{"formula": "TiIr2Ga", "sg": "P4/mmm", "case": "neutral Ga-on-Ti antisite, 32-atom cell", "xc": "DFT (r2SCAN)", "N(E) within ~0.4 eV of EF [states/eV per atom]": 0.343}
{"formula": "ScLiNa2Cl6", "sg": "R3", "case": "neutral chlorine vacancy (site 1 of 2), 40-atom simulation cell", "xc": "DFT-PBEsol", "total spin moment per cell [Bohr magnetons]": 1, "highest spin moment of any atom [Bohr magnetons]": 0.265}
{"formula": "NiCo3B4", "sg": "Cm", "xc": "DFT (r2SCAN)", "N(E) within ~0.4 eV of EF [states/eV per atom]": 0.404, "CoB–NiB mixing energy (Cmcm endmembers as reference) [meV/atom]": -3.522}
{"formula": "CuV5 (010) surface", "sg": "Cmmm", "case": "d_slab = 18.0 Å", "xc": "vdW-DF-cx", "specific surface energy [J/m²]": 3.42}
{"formula": "Zn3Mg5", "sg": "P6_3/mcm", "case": "magnesium-site gold (8-fold site), 1 in every 20 substituted", "xc": "HISS", "N(E) within ~0.4 eV of EF [states/eV per atom]": 0.269}
{"formula": "Cr5MgSe8", "sg": "I-4m2", "case": "chromium-site molybdenum (4-fold site), 1 in every 10 substituted", "xc": "MACE-MPA-0 (machine-learned potential)", "ΔE_sub [eV]": 1.51}
{"formula": "Pd8Ir (001) surface", "sg": "I4/mmm", "case": "d_slab = 7.7 Å", "xc": "SevenNet-0 (machine-learned potential)", "specific surface energy [J/m²]": 1.33}
{"formula": "La3Al3Ga2SnO14", "sg": "P321", "xc": "EV93", "harmonic mean of the directional hole effective masses [m0]": 3.379}
{"formula": "AlNbTiN (11-20) surface", "sg": "P-6m2", "case": "d_slab = 7.5 Å", "xc": "DFT (r2SCAN)", "specific surface energy [J/m²]": 2.34}
{"formula": "HfVGa", "sg": "P4/nmm", "case": "(100) surface, 7.4 Å film", "xc": "DFT-PBEsol", "specific surface energy [J/m²]": 2.41}
{"formula": "Ni6BSn2 (111) surface", "sg": "Fm-3m", "case": "d_slab = 4.3 Å", "xc": "DFT (r2SCAN)", "remark": "doubtful", "N(E) within ~0.2 eV of EF [states/eV per atom]": 0.727}
{"formula": "Zn2Ca2Sr", "sg": "C2/m", "case": "strontium-site sodium, 1 in every 5 substituted", "xc": "SOGGA", "N(E) within ~0.4 eV of EF [states/eV per atom]": 0.845}
{"formula": "Cr3V3Ge2 (10-10) surface", "sg": "R32", "case": "d_slab = 3.8 Å", "xc": "DFT (r2SCAN)", "electron work function [eV]": 4.30}
{"formula": "HMnCl3", "sg": "P-1", "case": "neutral manganese vacancy, 30-atom simulation cell", "xc": "HISS", "remark": "not the ground state", "theoretical largest gap near EF [eV]": 2.099, "theoretical energy separation between the highest filled and lowest empty states [eV]": 0.698, "total spin moment per cell [Bohr magnetons]": 23, "highest spin moment of any atom [Bohr magnetons]": 4.594}
{"formula": "Nb6Ti2Zr (010) surface", "sg": "C2/m", "case": "d_slab = 9.2 Å", "xc": "DFT (r2SCAN)", "electron work function [eV]": 4.40}
{"formula": "Hf3NbS8", "sg": "P-3m1", "case": "P substituting for S (site 3 of 4), 1 in 24", "xc": "DFT (r2SCAN)", "remark": "doubtful: it includes the strain energy of another functional's geometry", "ΔE_sub [eV]": 3.03}
{"formula": "Co8Ge3Si5", "sg": "R3", "case": "neutral cobalt-on-germanium antisite defect, 64-atom simulation cell", "xc": "DFT-PBEsol", "remark": "doubtful: the moment doesn't fit the electron count, so bands are partly filled on this k-mesh", "total spin moment per cell [Bohr magnetons]": 4.391, "highest spin moment of any atom [Bohr magnetons]": 1.722}
{"formula": "ZrTiO4", "sg": "P-421m", "case": "(100) surface, 9.4 Å film", "xc": "rSCAN", "electron affinity χ [eV]": 4.46}
{"formula": "Zn6Cu5Pd (010) surface", "sg": "Cmmm", "case": "d_slab = 11.4 Å", "xc": "hybrid DFT (HSE06)", "remark": "doubtful: it includes the strain energy of another functional's geometry", "specific surface energy [J/m²]": 1.32}
{"formula": "Ca4Sr2SeTe5", "sg": "C2/m", "xc": "hybrid DFT (HSE06)", "average volume per atom [Å³ per atom]": 33.0}
{"formula": "MoSi2-type PdTi2", "sg": "I4/mmm", "case": "palladium-site antimony, 1 in every 9 substituted", "xc": "r2SCAN+rVV10", "ΔE_sub [eV]": 0.58}
{"formula": "Al4PAs2Sb", "sg": "Amm2", "case": "Te substituting for As, 1 in 12", "xc": "r2SCAN+SOC", "remark": "doubtful: it includes the strain energy of another functional's geometry", "ΔE_sub [eV]": 1.17}
{"formula": "NiNbHfGe2", "sg": "C2/m", "case": "hafnium-site tungsten, 1 in every 6 substituted", "xc": "SOGGA", "remark": "doubtful: it includes the strain energy of another functional's geometry", "ΔE_sub [eV]": 2.40}
{"formula": "Al6In2P5As3", "sg": "P3m1", "case": "neutral phosphorus vacancy (site 1 of 5), 48-atom simulation cell", "xc": "DFT (r2SCAN)", "mean radial shift ⟨Δr⟩ of the defect's first neighbours (negative if inward) [angstrom]": -0.202, "largest host-atom relaxation distance [angstrom]": 0.512}
{"formula": "AlGa4InAs3N3", "sg": "P1", "xc": "MS2", "remark": "doubtful: it includes the strain energy of another functional's geometry", "InGa4AlN6–InGa4AlAs6 mixing energy (P3 endmembers as reference) [meV/atom]": 173.7}
{"formula": "La8PdSn2", "case": "(001) film, about 13 Å thick (on the ordered crystal's own axes)", "xc": "DFT (r2SCAN)", "N(E) within ~0.2 eV of EF [states/eV per atom]": 0.986}
{"formula": "In2CuLiSe4", "sg": "I-42m", "case": "indium-site cadmium, 1 in every 8 substituted", "xc": "DFT (r2SCAN)", "ΔE_sub [eV]": 0.73}
{"formula": "SnSi15", "sg": "P3m1", "case": "neutral silicon vacancy (site 2 of 15), 64-atom simulation cell", "xc": "DFT-PBEsol", "N(E) within ~0.4 eV of EF [states/eV per atom]": 0.108}
{"formula": "PtTe2", "sg": "Pnma", "xc": "DFT (r2SCAN)", "remark": "doubtful: it includes the strain energy of another functional's geometry", "heat of formation [eV atom⁻¹]": -0.37, "observed": "PtTe2 (P-3m1): formation enthalpy = -0.28 eV/atom (powder, 298.15 K, calorimetry)"}
{"formula": "Sr2BaTe2S", "sg": "C2/c", "xc": "DFT-PBEsol", "average volume per atom [Å³ per atom]": 34.8}
{"formula": "Zr5In3", "sg": "Fmmm", "case": "(110) surface, 10.2 Å film", "xc": "hybrid DFT (HSE06)", "remark": "doubtful: it includes the strain energy of another functional's geometry", "specific surface energy [J/m²]": 1.47}
{"formula": "FePb", "sg": "P6/mmm", "xc": "DFT (r2SCAN)", "net spin moment [μ_B/atom]": 1.27}